At the GGA-PBE level, RuCoPdNiSi8 (Cm) shows an atomic volume of 14.5 Å³ per atom. According to r2SCAN meta-GGA, CsCl-type ScAl has an atomic volume of 19.1 Å³ per atom. At the r2SCAN meta-GGA level, BaSrNb2O6 (P4/mmm) shows an atomic volume of 13.5 Å³ per atom. According to PET-MAD-S 1.6 (machine-learned potential), BC8 Si has an atomic volume of 18.4 Å³ per atom. In the lab, Si (Ia-3) shows a volume of 18.26 Å³/atom (diffraction). At the PET-MAD-S 1.6 (machine-learned potential) level, La2Sn (P63/mmc) shows an atomic volume of 31.5 Å³ per atom. At the MACE-MPA-0+D3(BJ) (machine-learned potential) level, SnSSe (C2/m) shows an atomic volume of 23.8 Å³ per atom. According to PBE+D3(BJ), Hf2ZrTiCl16 (P1) has an atomic volume of 26.7 Å³ per atom. According to GGA-PBE, ordered Sn0.5Si0.5O2 (P21/c) has an atomic volume of 10.2 Å³ per atom. According to GGA-PBEsol, IrPd3 (P21/m) has an atomic volume of 14.4 Å³ per atom. According to GGA-PBE, hcp Ni has an atomic volume of 10.9 Å³ per atom. In experiments on Ni (Fm-3m), the volume is 10.94 Å³/atom (diffraction). At the GGA-PBEsol level, ordered In0.8Ga0.2Sb (Imm2) shows an atomic volume of 33.4 Å³ per atom. At the rev-vdW-DF2 level, CoSBr (Pmmn) shows an atomic volume of 19.5 Å³ per atom. At the GFN1-xTB (tight binding) level, ordered Ge0.625Si0.375 (P3m1) shows an atomic volume of 23.4 Å³ per atom. At the rev-vdW-DF2 level, VCrCl6 (R3) shows an atomic volume of 22.1 Å³ per atom. According to GGA-PBE, W2CoPtP2 (Pmn21) has an atomic volume of 13.6 Å³ per atom. According to MACE-MPA-0 (machine-learned potential), Nb4C3N (Pm-3m) has an atomic volume of 11.3 Å³ per atom. At the GGA-PBE level, TiBiRu2O6 (R3) shows an atomic volume of 12.0 Å³ per atom. At the CHGNet 0.3.0 (machine-learned potential) level, CaCo2As2 (I4/mmm) shows an atomic volume of 16.5 Å³ per atom. At the r2SCAN meta-GGA level, Hf2CN (P4/mmm) shows an atomic volume of 12.0 Å³ per atom. At the GGA-PBE level, cubic perovskite CsCaBr3 (Pm-3m) shows an atomic volume of 38.4 Å³ per atom. According to MACE-MPA-0 (machine-learned potential), Hf4Ni4Si3Ge (P-43m) has an atomic volume of 16.2 Å³ per atom. At the MACE-MPA-0 (machine-learned potential) level, Pb2HfTiO6 (R3m) shows an atomic volume of 13.7 Å³ per atom. According to MACE-MPA-0 (machine-learned potential), Ba2Pd4P2SbAs (I4mm) has an atomic volume of 22.7 Å³ per atom. At the SevenNet-0 (machine-learned potential) level, ZnGeO3 (Cm) shows an atomic volume of 11.5 Å³ per atom.